Formula; Symmetry; Case; observed; Method; Remark; Result
hexagonal BaSi2 (barium disilicide); P6/mmm; -2% biaxial strain parallel to (11-20); unstrained BaSi2 (Pnma): band gap = 1.3 eV; DFT-HSE06; -; theoretical band gap 0.00 eV
orthorhombic Ga2Te3 (gallium(III) telluride); Imm2; -; -; DFT (LDA); -; volume 29.4 Å³/atom
Ti3ReCo2; P4/mmm; -; -; DFT-PBEsol; -; "density of states within about 0.2 eV of the Fermi level 0.726 states/eV per atom; shear modulus (Hill average) 76.92 GPa; Young's modulus (Hill average) 205.4 GPa; elastic constant C11 333.0 GPa; elastic constant C12 172.2 GPa; elastic constant C13 125.6 GPa"
orthorhombic ZnSiO3 (zinc metasilicate); Amm2; -; -; rigid-ion Morse (force field); -; lowest optical phonon at the zone centre (negative if imaginary) 52.50 cm⁻¹
La3YP4; Pm-3m; -; -; PET-OMAD-S (machine-learned potential); -; volume 25.9 Å³/atom
tetragonal Ga2IrLuRu; I-4m2; in the LaRuIrGa2 lattice; -; PBEsol+SOC; -; density of states within about 0.2 eV of the Fermi level 0.380 states/eV per atom
Sr3SnSe4; Pm-3m; -; -; DFT (LDA); -; bulk modulus 51 GPa
tetragonal Ni2RhTi; I4/mmm; P = 4.5 GPa; -; DFT-PBEsol; -; net moment 0.16 μB/atom
monoclinic CFO3RbTl2; P21/m; -; -; DFT-PBEsol; doubtful; hole mass (harmonic mean over directions) 3.609 m_e
hexagonal GeNbNi; P63mc; -; -; DFT-PBEsol; -; phonon-limited resistivity at 300 K 56.4 μΩ cm
cubic AgCuInMg; F-43m; -; -; PET-MAD-S 1.6 (machine-learned potential); -; lowest optical phonon at the zone centre (negative if imaginary) 82.50 cm⁻¹
tetragonal Ga3GeTi4Y4; I4mm; in the Y4Ti4Si3Ge lattice; -; PET-OMat-S (machine-learned potential); without LO-TO splitting; top optical phonon 256 cm-1
HgZnSi2P4; I-4; -; -; DD-r2SCANH+SOC; -; theoretical smallest direct gap 2.268 eV
trigonal BiBrTe; P3m1; -; formation enthalpy = -127.2 kJ/mol (298 K, from decomposition vapour pressure data); RPA@r2SCAN; -; energy of formation -0.57 eV/atom
tetragonal AgScY2; P4/mmm; -; -; DFT-PBEsol; -; bulk modulus 57 GPa
Ga2NP; R3m; -; -; SevenNet-0 (machine-learned potential); -; lowest optical phonon at the zone centre (negative if imaginary) 58.70 cm⁻¹
trigonal CoMn2Ni3; P3m1; -; -; MACE-MPA-0 (machine-learned potential); -; energy of formation 0.01 eV/atom
tetragonal O5Sc2Sr2; P4/mmm; -; -; rigid-ion Morse (force field); -; lowest optical phonon at the zone centre (negative if imaginary) 67.74 cm⁻¹
orthorhombic P4Re2TaW; Fmm2; -; -; DFT-HSE06; -; density of states within about 0.2 eV of the Fermi level 0.330 states/eV per atom
trigonal HfS6Se4Sn4; P3m1; -; -; rVV10; -; bulk modulus 36 GPa
orthorhombic As3Ga4N; Pmm2; -; -; r2SCAN+SOC; -; density of states within about 0.2 eV of the Fermi level 0.018 states/eV per atom
MgNi2Sb; Fm-3m; -; -; optB88-vdW; -; "density of states within about 0.2 eV of the Fermi level 0.446 states/eV per atom; mean Fermi velocity 5.926 10⁵ m/s"
tetragonal HfMn3P2; I4mm; -; -; DFT-HSE06; doubtful; "elastic constant C44 51.87 GPa; Poisson's ratio (Hill average) 0.275; longitudinal speed of sound in a polycrystal 5.071 km/s; transverse speed of sound in a polycrystal 2.827 km/s; elastic Debye temperature 375.9 K"
orthorhombic AlW; Pmma; -; -; DFT (LDA); -; theoretical band gap 0.00 eV
tetragonal GeTi; P4/mmm; -; -; DFT-PBEsol; doubtful; mean Fermi velocity 4.120 10⁵ m/s
L12 Pd3Ti; -; ε_[111] = +1.5%, uniaxial; -; LAK; doubtful: the average over energy may be far from the value at the Fermi level itself, and can even change the other way; "density of states within about 0.2 eV of the Fermi level 0.636 states/eV per atom; mean Fermi velocity 2.073 10⁵ m/s"
Cs2RbGaF6; R-3; -; -; SevenNet-0 (machine-learned potential); -; volume 20.3 Å³/atom
trigonal MoO6RbS; P312; -; -; DFT-PBEsol; -; "density of states within about 0.2 eV of the Fermi level 0.258 states/eV per atom; spin polarisation near the Fermi level 11.55 %"
ScAl2N3; I-4m2; -1.5% uniaxial strain along [100]; -; RS-DDH; -; theoretical band gap 3.82 eV
trigonal BrKPdS6; P312; -; -; DFT-PBEsol; -; density of states within about 0.2 eV of the Fermi level 0.730 states/eV per atom
ilmenite-type ZnSnO3; R-3; -1.5% biaxial strain in the (0001) plane; -; DFT-PBEsol; without LO-TO splitting; top optical phonon 624 cm-1
cubic AlCo2Si3; Pn-3m; -; -; PET-OMAD-S (machine-learned potential); -; "shear modulus (Hill average) 80.82 GPa; Young's modulus (Hill average) 207.1 GPa; highest zone-centre vibration of the computed cell 396.9 cm⁻¹; energy of mixing from CoSi2 and CoAl2 in the Fm-3m structure -29.34 meV/atom; Poisson's ratio (Hill average) 0.281; longitudinal speed of sound in a polycrystal 7.349 km/s"